Computed values

TiAlN2 in P4/mmm by DFT (PBEsol) => bulk modulus B 274 GPa
ZrVC2 in P4/mmm by DFT (PBEsol) => bulk modulus B 259 GPa
rock-salt KCl in Fm-3m by DFT-LDA => bulk modulus B 24 GPa [expt.: bulk modulus = 17.5 GPa (295 K)]
beta-lead difluoride by optB88-vdW => bulk modulus B 77 GPa [expt.: bulk modulus = 63 GPa (at 296 K, from adiabatic elastic data)]
Pb4TeSe3 in Pm-3m by PET-OMAD-S (machine-learned potential) => bulk modulus B 46 GPa
ZrRuCoSi2 in I-4m2 by SevenNet-0 (machine-learned potential) => bulk modulus B 179 GPa
ZrSb in Fm-3m by DFT (PBEsol) => bulk modulus B 100 GPa
rock-salt calcium monotelluride by DFT (PBEsol) => bulk modulus B 41 GPa [expt.: bulk modulus = 41.8 GPa (high-pressure X-ray diffraction)]